Within r²SCAN shifted to the HSE06 gap, ThSiO4 (I41/amd) is found to have an absorption threshold for vertical transitions at α = 1 μm⁻¹ of 7.01 eV, a calculated absorption onset energy minus bandgap of 0.08 eV, an absorption threshold for vertical transitions at α = 10 μm⁻¹ of 7.17 eV, a linear absorption coefficient (direct transitions, 589 nm) of 0.00 per μm and a maximum theoretical PV efficiency for a 0.5-micrometer-thick absorber (direct absorption only) of 0.0 %. Within r²SCAN, Mn5Ga2Al (I4/mmm, tetragonal) is found to have a NN Mn–Ga separation of 2.65 Å, a NN Mn–Al separation of 2.69 Å and a closest Mn–Mn contact distance of 2.69 Å. Within r²SCAN+rVV10, CaYAgTe3 (Pnma, orthorhombic) is found to have a second-order elastic constant C11 of 65.1 GPa, a second-order elastic constant C12 of 24.1 GPa, a second-order elastic constant C13 of 26.4 GPa, a second-order elastic constant C22 of 88.2 GPa, a second-order elastic constant C23 of 26.2 GPa and a second-order elastic constant C33 of 63.8 GPa. Within r²SCAN+rVV10, Y2I3 (C2/m) is found to have an electron occupation of the 4d subshell per yttrium atom of 2.0, a centroid of the occupied Y 4d PDOS (E_VBM = 0) of -2.09 eV, an electron occupation of the 5p subshell per iodine atom of 5.3 and a centroid of the occupied I 5p PDOS (E_VBM = 0) of -3.96 eV. Within r²SCAN+rVV10, hexagonal cesium cadmium bromide is found to have a density of states effective mass for electrons of 0.34 m_0, a Nc at room temperature of 5e+18 cm⁻³, an energy separation to the next conduction band of 0.37 eV, a hole effective mass mh* of 1.5 m_0, a density-of-states mass md* for holes of 5.6 m_0 and an effective density of states for holes at room temperature of 3.4e+20 cm⁻³. Y2RhPd (P4/mmm, tetragonal) was studied in r²SCAN, where its interband imaginary permittivity ε″ at 0.5 eV equals 40, its interband imaginary permittivity ε″ at 0.75 eV equals 32, its interband imaginary permittivity ε″ at 1 eV equals 25, its interband imaginary permittivity ε″ at 1.25 eV equals 19, its interband imaginary permittivity ε″ at 1.5 eV equals 13 and its interband imaginary permittivity ε″ at 2 eV equals 7.8. Na8Sb2Po (Immm, orthorhombic) was studied in r²SCAN+rVV10, where its effective mass of electrons along the crystallographic b axis equals 0.11 m_0, its electron mass parallel to the c-axis equals 0.13 m_0 and its conduction-band effective mass along a equals 0.13 m_0. YPd4ZnAl2 (R-3m, rhombohedral) was studied in r²SCAN, where its CIE 1976 lightness equals 83, its a* value equals 3, its CIE b* equals 13 and its chroma (C*ab) equals 13. Within r²SCAN, HfFeH3 (Cmcm, orthorhombic) is found to have an electron occupation of the 5d subshell per hafnium atom of 3.1, a centroid of the occupied Hf 5d PDOS (E_VBM = 0) of -3.69 eV, an electron occupation of the 3d subshell per iron atom of 7.0, a centroid of the occupied Fe 3d PDOS (E_VBM = 0) of -1.58 eV, an electron occupation of the 1s subshell per hydrogen atom of 1.2 and a centroid of the occupied H 1s PDOS (E_VBM = 0) of -6.60 eV. Within r²SCAN+rVV10, tetragonal TlInTe2 (I4/mcm) is found to have a band gap pressure coefficient of -177 meV/GPa, a calculated dE_g/d ln V of 4.69 eV, a calculated derivative of the smallest direct gap with respect to ln V of 2.98 eV and a bulk modulus of 26.5 GPa. Experimentally, it has a bulk modulus of 19.4 GPa (tetragonal TlSe-type (B37), powder, high-pressure synchrotron XRD). Y8CoIr2 (C2/m, monoclinic) was studied in r²SCAN, where its 4d-projected local density of states at the Fermi level per eV per yttrium atom equals 0.90, its 3d-projected local density of states at the Fermi level per eV per cobalt atom equals 0.28 and its 5d-projected local density of states at the Fermi level per eV per iridium atom equals 0.17. Within HSE06, Na2ScNpS4 (P2/m, monoclinic) is found to have a calculated minimum vertical gap between the valence and conduction bands of 1.06 eV. Sc3AlO6 (R-3) was studied in HSE06, where its calculated minimum vertical gap between the valence and conduction bands equals 6.34 eV and its calculated Eg (with SOC) equals 6.29 eV. Rb2PrTmS4 (P2/m, monoclinic) was studied in HSE06 (remark: 4f levels left out), where its calculated band-gap energy equals 3.10 eV. Y4GeSb2Te (P2/m) was studied in r²SCAN+rVV10, where its Vzz(Ge) equals -0.88 ×10²¹ V/m², its EFG asymmetry parameter η at the Ge site equals 0.06, its magnitude of e²qQ/h at the Ge site equals 4.17 MHz, its maximum germanium nuclear quadrupole resonance (NQR) frequency equals 0.695 MHz, its Vzz(Te) equals -3.63 ×10²¹ V/m² and its EFG asymmetry parameter η at the Te site equals 0.32. Within r²SCAN, Nb2Cr4Al3C3 (C2/c, monoclinic) is found to have a volume per atom of 12.0 Å³ per atom. Within r²SCAN, PdPt4Au2 (Cmmm) is found to have a Vzz(Pd) of 3.65 ×10²¹ V/m², an EFG asymmetry parameter η at the Pd site of 0.01, a magnitude of e²qQ/h at the Pd site of 58.2 MHz and a maximum palladium nuclear quadrupole resonance (NQR) frequency of 17.5 MHz. Within r²SCAN, HfRuPtCu (Pmmm, orthorhombic) is found to have an interband imaginary permittivity ε″ at 0.5 eV of 44, an interband imaginary permittivity ε″ at 0.75 eV of 24, an interband imaginary permittivity ε″ at 1 eV of 22, an interband imaginary permittivity ε″ at 1.25 eV of 24, an interband imaginary permittivity ε″ at 1.5 eV of 23 and an interband imaginary permittivity ε″ at 2 eV of 29. Within r²SCAN, Zn3In3Ga8 (Immm, orthorhombic) is found to have an E_f of 0.07 eV atom⁻¹. La2Zn3Si6 (Cmcm, orthorhombic) was studied in r²SCAN, where its interband imaginary permittivity ε″ at 3 eV equals 24 and its interband imaginary permittivity ε″ at 5 eV equals 10. Within r²SCAN, GdSn2 (Cmcm) is found to have a shear modulus of 40.3 GPa, a modulus of elasticity of 99.0 GPa, a Poisson's ratio of 0.23, a crystallographic density Dx of 8.15 g/cm^3, a bulk modulus of 59.0 GPa and an AU of 0.66. Within r²SCAN, Y4AgC2 (Cmcm, orthorhombic) is found to have a mean Bader atomic volume of yttrium of 17.2 Å3, a mean Bader atomic volume of silver of 35.7 Å3 and a mean Bader atomic volume of carbon of 21.9 Å3. LaYGaAl (F-43m, cubic) was studied in r²SCAN, where its mean Bader atomic volume of lanthanum equals 24.4 Å3, its mean Bader atomic volume of yttrium equals 18.2 Å3, its mean Bader atomic volume of gallium equals 28.5 Å3 and its mean Bader atomic volume of aluminum equals 29.6 Å3. Cr4Zr3NbF24 (Pm) was studied in r²SCAN+U shifted to the HSE06 gap, where its calculated absorption onset energy minus bandgap equals 0.52 eV, its absorption threshold for vertical transitions at α = 10 μm⁻¹ equals 3.10 eV, its linear absorption coefficient (direct transitions, 589 nm) equals 0.00 per μm and its maximum theoretical PV efficiency for a 0.5-micrometer-thick absorber (direct absorption only) equals 2.9 %. NaGdCu6O8 (Pm-3, cubic) was studied in HSE06, where its calculated band-gap energy equals 2.32 eV. Within r²SCAN+rVV10, C20H18F8I2N4O2 (P-1, triclinic) is found to have a density of states effective mass for electrons of 7.0 m_0, a Nc at room temperature of 4.7e+20 cm⁻³, an energy separation to the next conduction band of 0.01 eV, a hole effective mass mh* of 11 m_0, a density-of-states mass md* for holes of 6.7 m_0 and an effective density of states for holes at room temperature of 4.4e+20 cm⁻³. C4H3BF2LiNO4 (Pnma, orthorhombic) was studied in r²SCAN+rVV10, where its hole eff. mass (b direction) equals 1.6 m_0. Within r²SCAN, Y3Pt4Ge6 (P21/m, monoclinic) is found to have a DOS(EF) of 0.34 per eV per atom. AcMgGeCl (R-3m, rhombohedral) was studied in r²SCAN+rVV10, where its hull distance equals 8 meV per atom, its cohesion energy equals 4.18 eV atom⁻¹, its crystallographic density Dx equals 5.40 g/cm^3 and its formation enthalpy with spin-orbit coupling equals -1.417 eV atom⁻¹. Within r²SCAN+rVV10, HgMnTe2 (R3m, rhombohedral) is found to have an interband imaginary permittivity ε″ at 0.5 eV of 31, an interband imaginary permittivity ε″ at 0.75 eV of 17, an interband imaginary permittivity ε″ at 1 eV of 14, an interband imaginary permittivity ε″ at 1.25 eV of 20, an interband imaginary permittivity ε″ at 1.5 eV of 23 and an interband imaginary permittivity ε″ at 2 eV of 12. Hf2NiPd3Al2 (P3m1, trigonal) was studied in r²SCAN, where its wavelength of the dip in reflectivity equals 620 nm and its reflectance at the dip equals 34 %. Within r²SCAN, Ho2Fe17C3 (R-3m, rhombohedral) is found to have an electron occupation of the 5d subshell per holmium atom of 2.3, an occupied Ho 5d band centre relative to EF of -2.84 eV, an electron occupation of the 3d subshell per iron atom of 6.7, an occupied Fe 3d band centre relative to EF of -2.64 eV, an electron occupation of the 2p subshell per carbon atom of 3.5 and an occupied C 2p band centre relative to EF of -4.55 eV.